Calculated properties

When HfZrB4 (P6/mmm) ((1+1) SL) is calculated with PBEsol, the single-crystal elastic constant C33 is 462.9 GPa, the single-crystal elastic constant C44 is 271.1 GPa, the Hill-averaged Poisson ratio is 0.132, the longitudinal wave speed cL in a polycrystal is 8.205 km s⁻¹, the isotropic aggregate VS is 5.342 km s⁻¹ and the θD^el is 812.0 K. When Pt2Al (I4/mmm) is calculated with HSE06, the single-crystal elastic constant C33 is 255.2 GPa, the single-crystal elastic constant C44 is 75.50 GPa, the Hill-averaged Poisson ratio is 0.376, the longitudinal wave speed cL in a polycrystal is 4.305 km s⁻¹, the isotropic aggregate VS is 1.921 km s⁻¹ and the θD^el is 264.4 K. We ran r2SCAN on α-tantalum hemicarbide and found that its single-crystal elastic constant C33 is 531.2 GPa, its single-crystal elastic constant C44 is 138.4 GPa, its Hill-averaged Poisson ratio is 0.267, its longitudinal wave speed cL in a polycrystal is 5.621 km s⁻¹, its isotropic aggregate VS is 3.168 km s⁻¹ and its θD^el is 437.4 K. When Sc2HfTl (P4/mmm) is calculated with PBEsol, the single-crystal elastic constant C33 is 96.98 GPa, the single-crystal elastic constant C44 is 74.45 GPa, the highest Γ-point phonon frequency of the simulation cell is 197.6 cm^-1, the Hill-averaged Poisson ratio is 0.264, the longitudinal wave speed cL in a polycrystal is 3.959 km s⁻¹ and the isotropic aggregate VS is 2.242 km s⁻¹. We ran PBEsol on AlB2-type zirconium diboride (P6/mmm) and found that its single-crystal elastic constant C33 is 453.8 GPa, its single-crystal elastic constant C44 is 266.4 GPa, its Hill-averaged Poisson ratio is 0.134, its longitudinal wave speed cL in a polycrystal is 9.628 km s⁻¹, its isotropic aggregate VS is 6.261 km s⁻¹ and its θD^el is 946.4 K. Experiment gives it a C33 of 436.1 GPa (single crystal, 300 K), a C44 of 247.5 GPa (single crystal, 300 K), a Poisson's ratio of 0.144 (AlB2 type) and a Debye temperature of 585 K. When Ta2Ti2WRu3 (P4/mmm) ((4+4) SL) is calculated with HSE06, the single-crystal elastic constant C33 is 442.1 GPa, the single-crystal elastic constant C44 is 69.03 GPa, the Hill-averaged Poisson ratio is 0.341, the longitudinal wave speed cL in a polycrystal is 5.337 km s⁻¹, the isotropic aggregate VS is 2.624 km s⁻¹ and the θD^el is 353.1 K. When TaNbB4 (P6/mmm) ((2+2) SL) is calculated with r2SCAN, the single-crystal elastic constant C33 is 444.8 GPa, the single-crystal elastic constant C44 is 223.3 GPa, the Hill-averaged Poisson ratio is 0.222, the longitudinal wave speed cL in a polycrystal is 7.811 km s⁻¹, the isotropic aggregate VS is 4.668 km s⁻¹ and the θD^el is 734.7 K. We ran HSEsol on KBaSb (P6_3/mmc) and found that its single-crystal elastic constant C33 is 48.95 GPa, its single-crystal elastic constant C44 is 17.64 GPa, its Hill-averaged Poisson ratio is 0.258, its longitudinal wave speed cL in a polycrystal is 3.228 km s⁻¹, its isotropic aggregate VS is 1.844 km s⁻¹ and its θD^el is 182.2 K. When Pd2AuZn (P4/mmm) is calculated with PBEsol, the single-crystal elastic constant C33 is 194.4 GPa, the single-crystal elastic constant C44 is 92.20 GPa, the Hill-averaged Poisson ratio is 0.393, the longitudinal wave speed cL in a polycrystal is 4.142 km s⁻¹, the isotropic aggregate VS is 1.737 km s⁻¹ and the θD^el is 237.7 K. We ran r2SCAN on SrCuP (P-6m2) and found that its single-crystal elastic constant C33 is 122.7 GPa, its single-crystal elastic constant C44 is 38.83 GPa, its Hill-averaged Poisson ratio is 0.221, its longitudinal wave speed cL in a polycrystal is 5.334 km s⁻¹, its isotropic aggregate VS is 3.191 km s⁻¹ and its θD^el is 382.6 K. We ran PBEsol on CdTiAl2 (P4/mmm) and found that its single-crystal elastic constant C33 is 188.9 GPa, its single-crystal elastic constant C44 is 68.24 GPa, its highest Γ-point phonon frequency of the simulation cell is 308.7 cm^-1, its Hill-averaged Poisson ratio is 0.231, its longitudinal wave speed cL in a polycrystal is 6.076 km s⁻¹ and its isotropic aggregate VS is 3.593 km s⁻¹. When TiNbAl2 (P4/mmm) (1 + 1 superlattice) is calculated with BLYP, the single-crystal elastic constant C33 is 172.6 GPa, the single-crystal elastic constant C44 is 90.06 GPa, the Hill-averaged Poisson ratio is 0.293, the longitudinal wave speed cL in a polycrystal is 6.360 km s⁻¹, the isotropic aggregate VS is 3.440 km s⁻¹ and the θD^el is 444.1 K. When Ti2Au (I4/mmm) is calculated with PBEsol, the single-crystal elastic constant C33 is 176.7 GPa, the single-crystal elastic constant C44 is 98.50 GPa, the Hill-averaged Poisson ratio is 0.337, the longitudinal wave speed cL in a polycrystal is 4.773 km s⁻¹, the isotropic aggregate VS is 2.365 km s⁻¹ and the θD^el is 310.0 K. We ran HSE06+D3(BJ) on TaNbS4 (P-3m1) ((1+1) SL) and found that its single-crystal elastic constant C33 is 78.18 GPa, its single-crystal elastic constant C44 is 29.47 GPa and its Hill-averaged Poisson ratio is 0.176.